compound	symmetry	case	experiment	method	remark	result
HfTi₄V₂N₇	R3m, #160	-	-	SevenNet-l3i5 (machine-learned potential)	-	ΔH_f -1.55 eV per atom
HfTaSe4	-	sheet	-	r²SCAN	doubtful: it includes the strain energy of another functional's geometry	ΔH_f -1.17 eV per atom
rhombohedral graphite (C)	R-3m	+1.5% biaxial strain in the (0001) plane	unstrained C (diamond, Fd-3m): band gap = 5.5 eV (298 K)	vdW-DF-cx	-	calculated band gap E_g 0.00 eV
PbRu₂NbO₆	P4/mmm, #123	-	-	rVV10	doubtful	magnetic moment per atom 0.05 μ_B/atom
LiInSn₂As₄	I-4, #82	pressurized to 3 GPa	-	GGA-PBE	-	a 5.970 Å; length of lattice vector c 11.83 Å; crystal density 5.191 g/cm³; mean nearest-neighbour (NN) spacing 2.506 Å; ⟨d_NN⟩ (In site, 4-fold coordination) 2.645 Å
Cd₃Zn₃S₅Te	P3m1, #156	-	-	Stillinger-Weber (force field)	-	lowest Γ-point phonon frequency excluding acoustic modes (imaginary reported as negative) 39.62 cm^-1
LiNbO3	R3c	at 12 GPa	LiNbO3 (R3c) at ambient pressure: volume = 10.61 Å³/atom (293 K, diffraction)	MACE-MPA-0 (machine-learned potential)	-	cell volume per atom 10.1 Å^3/atom
Na₂LiClBr₂	P3m1, #156	-2% (0001) biaxial strain	-	GW (G0W0@LDA)	-	calculated band gap E_g 6.56 eV
TaNbCN	Cm, #8	pressurized to 6 GPa	-	GGA-PBEsol	-	near-Fermi-level density of states (DOS, window half-width ≈ 0.2 eV) 0.507 states/eV per atom; ⟨v_F⟩ 3.443 10⁵ m/s
dhcp aluminum	-	P63/mmc before relaxation	Al (Fm-3m): Young's modulus = 70 GPa (thin rod); Al (fcc, Fm-3m): shear modulus = 25 GPa (298 K)	PET-MAD-S 1.6 (machine-learned potential)	-	shear modulus (VRH average) 31.74 GPa; Young's modulus E in the Hill approximation 84.79 GPa; elastic stiffness c11 139.1 GPa; elastic stiffness c12 72.27 GPa; elastic stiffness c13 54.10 GPa; elastic stiffness c33 137.2 GPa
PdCoNi6	P4/mmm	-	-	WC	-	magnetic moment per atom 0.73 μ_B/atom
YInN₂	R-3m, #166	-	-	PET-OMat-S (machine-learned potential)	-	ΔH_f -0.77 eV per atom
Ga3Al3N5Sb	P3m1	-	-	PBE+D4	-	near-Fermi-level density of states (DOS, window half-width ≈ 0.4 eV) 0.106 states/eV per atom
ordered Hf₀.₅Ti₀.₅O₂	C2/m, #12	-	-	GGA-PBE	-	cell volume per atom 13.0 Å^3/atom
spinel sodium molybdate	-	+2% (001) biaxial strain	-	r²SCAN	-	strain energy 3.836 meV per atom; mean in-plane normal stress in the tension-positive convention 2.188 GPa
HfO2	Pca21	-	HfO2 (P21/c): volume = 11.53 Å³/atom (diffraction)	GGA-PBE	-	cell volume per atom 11.3 Å^3/atom
BiSbTe3	P2/m	+1% uniaxial strain along [010]	-	PBE+D3(BJ)	doubtful: the gap is so narrow that the bands may be crossed or inverted	calculated minimum vertical band gap 0.116 eV
GeSSe	P3m1, #156	[1-100] axis strained uniaxially by -0.5%	-	PBE+D3(BJ)	-	cell volume per atom 20.8 Å^3/atom
CuPt-ordered GaP₀.₅As₀.₅	R3m, #160	-	-	GFN1-xTB (tight binding)	-	bulk modulus 63 GPa
hcp Nb	P63/mmc	-	-	GGA-PBEsol	doubtful: it includes the strain energy of another functional's geometry	structural energy difference ΔE relative to the bcc phase 308.8 meV per atom
sodium lanthanum titanate (NaLaTi₂O₆)	Fm-3m, #225	-	-	PW91	-	calculated minimum vertical band gap 1.827 eV
Ti₃Fe₅	Im-3m, #229	-2% (001) biaxial strain	-	GGA-PBEsol	-	cell volume per atom 11.8 Å^3/atom
Sr₂ZrVO₆	P4/mmm, #123	+1.5% (001) biaxial strain	-	GGA-PBEsol	-	N(E_F) 0.266 states/eV per atom; spin polarization ratio near the Fermi energy 99.98 %; maximum site-projected spin moment 0.926 μ_B
MnBiS₃	C2/m, #12	-	-	LDA	doubtful: it includes the strain energy of another functional's geometry	ΔH_f -0.41 eV per atom
ordered Ge₀.₇₅Si₀.₂₅	P-4m2, #115	-1% (100) biaxial strain	-	GFN1-xTB (tight binding)	-	lowest Γ-point phonon frequency excluding acoustic modes (imaginary reported as negative) 65.46 cm^-1
Ca2Ir2O5	P4/mmm	-	-	GGA-PBEsol	-	magnetic moment per atom 0.17 μ_B/atom
D022 NbPd₃	-	biaxially strained by +2.4% in the (100) plane, cell otherwise fixed	-	PET-OMat-S (machine-learned potential)	-	strain energy 22.17 meV per atom; mean in-plane normal stress in the tension-positive convention 8.752 GPa
Sc2MoN2O2	P-6m2	-	-	GGA-PBEsol	-	near-Fermi-level density of states (DOS, window half-width ≈ 0.2 eV) 0.426 states/eV per atom
Sr₂H₃I	P-3m1, #164	-	-	LDA	-	cell volume per atom 18.2 Å^3/atom
CuAlSSe	R3m, #160	-	-	PET-MAD-S 1.6 (machine-learned potential)	-	bulk modulus 60 GPa
γ-tungsten(VI) oxide	-	[100] axis strained uniaxially by -1.6%	unstrained WO3 (P21/c): volume = 13.22 Å³/atom (diffraction)	GGA-PBE	-	cell volume per atom 14.2 Å^3/atom
chalcopyrite BeSnAs₂	-	[110] axis strained uniaxially by +1%	-	GGA-PBEsol	-	a 5.607 Å; length of lattice vector c 11.21 Å; crystal density 5.234 g/cm³; mean nearest-neighbour (NN) spacing 2.347 Å; shortest As nearest-neighbour distance 2.257 Å; longest As bond length in the first coordination shell 2.265 Å